First-principles data

Mg2Pb3S3Se2 (space group R-3m), +1% biaxial strain in the (10-10) plane / MGGAC / theoretical bandgap 0.92 eV
BaS2 (space group Immm) / B3PW91 / theoretical bandgap 2.46 eV [observed: BaS2 (C2/c): band gap 2.72 eV (nanostructure, diffuse reflectance)]
Ca2SnSe3 (space group P-3m1, #164), on the lattice of Ca2SnS3 / M11 / theoretical bandgap 5.73 eV
GaVO4 (space group F-43m) / DFT-HSE06 / theoretical bandgap 5.18 eV
FrLuO2 (space group P63/mmc, #194) / TASK / theoretical bandgap 3.94 eV
anhydrite II (calcium sulfate) / DFT-HSE06 / theoretical bandgap 8.09 eV
Y2NiMg (space group P4/mmm, #123) / HISS / theoretical bandgap 0.00 eV
Lu2ZrInO (space group P4/mmm, #123) / mBEEF / theoretical bandgap 0.00 eV